Computed values

Pd3PtAl8 [Pm-3m] by HSE06 hybrid DFT -> calculated band gap 0.00 eV
Mo2GaC MAX phase [P63/mmc, hexagonal], under uniaxial strain of +1% in the [1-100] direction by DFT (PBEsol) -> cell volume per atom 13.1 Å3/atom
RbIO3 [Pmn21] by DFT-LDA (remark: doubtful: it includes the strain energy of another functional's geometry) -> ΔEf -1.17 eV atom⁻¹
Rh7Ga [Fm-3m] by DFT-LDA (remark: doubtful) -> near-Fermi-level density of states (DOS, window half-width ≈ 0.2 eV) 1.124 states/eV per atom
LaVO4 [I41/a], at 1.5 GPa by DD-RSH-CAM -> calculated band gap 6.16 eV; vs observed: LaVO4 (P21/c): optical gap 3.4 eV (roughly, from a Tauc plot that assumes an indirect gap, at room temperature, by diffuse reflectance, on a polycrystal)
ZnCd4SSe4 [Imm2, orthorhombic] by r2SCAN meta-GGA -> density 5.346 g cm⁻³, mean nearest-neighbour (NN) spacing 2.571 Å, cell parameter a 4.209 Å, cell length b 4.233 Å, lattice parameter c 30.09 Å, average of the 4 shortest interatomic distances from the Zn site 2.445 Å
MgHg2Zn3Se6 [P3m1] by HSE06 hybrid DFT -> electron effective mass m* 0.10 m0
potassium auride [Fm-3m, cubic] by PET-OMAD-S (machine-learned potential) -> cell volume per atom 35.7 Å3/atom
Mn2OsSi [Pmmm, orthorhombic] by MACE-MPA-0 (machine-learned potential) (remark: without LO-TO splitting) -> ω_max(Γ) 321 cm^-1
Na3BiS4 [I-42m, tetragonal] by r2SCAN+SOC -> ΔEf -0.74 eV atom⁻¹
InTaF6 [Fm-3m, cubic] by TASK (remark: doubtful) -> electron effective mass m* 8.31 m0
Zr3NbC4 [Cmmm, orthorhombic] by PET-OMAD-S (machine-learned potential) -> cell volume per atom 12.2 Å3/atom
Li4AgCl5 [R-3m, rhombohedral] by HSE06 hybrid DFT (remark: without LO-TO splitting) -> ω_max(Γ) 386 cm^-1
CdIn4P4Se [R3m, rhombohedral], shear strain of +1.2% between the [1-100] and [11-20] directions by TASK -> calculated band gap 1.50 eV
indium fluoride [R-3c, rhombohedral] by DFT (PBEsol) -> cell volume per atom 15.2 Å3/atom; vs observed: volume 15.19 Å³/atom (diffraction)
GeSiC [P3m1, trigonal], under uniaxial strain of -3% in the [0001] direction by MACE-MPA-0 (machine-learned potential) -> cell volume per atom 14.0 Å3/atom
Ca2CoO3 [P-3m1, trigonal] by DFT (PBEsol) -> near-Fermi-level density of states (DOS, window half-width ≈ 0.2 eV) 0.763 states/eV per atom, spin polarisation of the electronic states near the Fermi level -100 %, Voigt–Reuss–Hill shear modulus 46.39 GPa, Hill Young's modulus EH 125.4 GPa, elastic stiffness c11 193.2 GPa, elastic stiffness c12 146.7 GPa
Sr2CuNi2 [Immm, orthorhombic] by DFT-LDA (remark: doubtful: it includes the strain energy of another functional's geometry) -> ΔEf 0.04 eV atom⁻¹
NbZr2TiN2 [Amm2, orthorhombic] by DFT (PBEsol) -> near-Fermi-level density of states (DOS, window half-width ≈ 0.2 eV) 0.462 states/eV per atom, direction-averaged Drude plasma frequency 3.671 eV, ρ × λ (directional average) 15.24 10⁻¹⁶ Ω m²
silver aluminate [P63/mmc, hexagonal] by PET-OMAD-S (machine-learned potential) -> Voigt–Reuss–Hill shear modulus 63.13 GPa, Hill Young's modulus EH 168.0 GPa, energy per atom referenced to the R-3m structure 0.21 meV per atom, Poisson's ratio (Voigt–Reuss–Hill average) 0.330
VMnFeSn [F-43m] by SCAN (remark: doubtful: the gap is so narrow that the bands may be crossed or inverted) -> calculated band gap 0.11 eV
InAsS3Se [P1, triclinic] by r2SCAN meta-GGA -> low-frequency dielectric constant 9.2
MgYAgCu [F-43m] by PET-OMat-S (machine-learned potential) -> Voigt–Reuss–Hill shear modulus 11.86 GPa, Hill Young's modulus EH 33.54 GPa, elastic stiffness c11 81.53 GPa, elastic stiffness c12 56.73 GPa, elastic stiffness c44 11.52 GPa, Poisson's ratio (Voigt–Reuss–Hill average) 0.414
Zr3Pd4P4 [I-42m] by MS1 -> calculated band gap 0.00 eV
NaScCdF6 [P3, trigonal] by r2SCAN+SOC -> cell volume per atom 11.0 Å3/atom
HgMg3Te4 [Amm2] by DFT-LDA -> calculated band gap 1.16 eV
CaSbO2Cl [P21/m] by DFT-LDA -> calculated direct gap Eg,dir 3.640 eV
Sc2TiZn [P4/mmm] by DFT (PBEsol) -> bulk elastic modulus 80 GPa
LaZrB4 [P6/mmm, hexagonal] by r2SCAN meta-GGA -> density 6.324 g cm⁻³, mean nearest-neighbour (NN) spacing 2.152 Å, cell parameter a 3.222 Å, lattice parameter c 7.985 Å, average of the 12 shortest interatomic distances from the La site 2.929 Å
AgSc2AsSe2 [I-4m2, tetragonal], under uniaxial strain of +1% in the [100] direction by MACE-MPA-0 (machine-learned potential) -> energy difference ΔE with respect to the unstrained lattice 0.265 meV per atom, applied uniaxial stress (σ > 0 for tension) 0.294 GPa
Ca2Rh3 [Immm, orthorhombic] by r2SCAN+rVV10 -> net magnetization 0.28 Bohr magnetons per atom
BaSrSn2N4 [I-4] by r2SCAN meta-GGA -> cell volume per atom 17.8 Å3/atom